We ran r²SCAN on BiCa2O4 (space group #55) and found that its states at the Fermi level per eV per atom of its element (Ca 3d) is 0.060, its states at the Fermi level per eV per atom of its element (Bi 6s) is 0.56, its states at the Fermi level per eV per atom of its element (Bi 6p) is 0.005 and its states at the Fermi level per eV per atom of its element (O 2p) is 0.35.

When AlBa3O4F (space group #62) is calculated with r²SCAN, the distance to the next valence band is 0.00 eV.

We ran r²SCAN on Zn2Ag3Ba2 (space group #12) and found that its colour CIELAB (L*) is 82, its colour CIELAB (a*) is 1, its colour CIELAB (b*) is 0.00 and its colour CIELAB (C*) is 1.

When C15H9BrCrO3 (space group #2) is calculated with r2SCAN+rVV10, the electron mass (along b) is 2.2 m_e, the electron mass (at 8° from the normal to the bc plane) is 4.4 m_e and the electron mass (normal to the ab plane) is 47 m_e.

When PdNiAg2O4 (space group #10) is calculated with r2SCAN+U, the net moment is 0.0 μB/atom.

We ran r²SCAN on Al7Ag (space group #166) and found that its field gradient Vzz (Ag) is 0.95 ×10²¹ V/m² and its field gradient's asymmetry (Ag) is 0.00.

We ran r2SCAN+U on Cr2BiCaO6 (space group #31) and found that its mean Bader charge (Ca) is 1.60 e, its mean Bader charge (Bi) is 2.05 e, its mean Bader charge (Cr) is 1.93 e and its mean Bader charge (O) is -1.25 e.

We ran r²SCAN on K3HgN5O11 (space group #62) and found that its volume is 15 Å³/atom. Experiment gives K3HgN5O11 (Pnma) a volume of 15.33 Å³/atom (diffraction).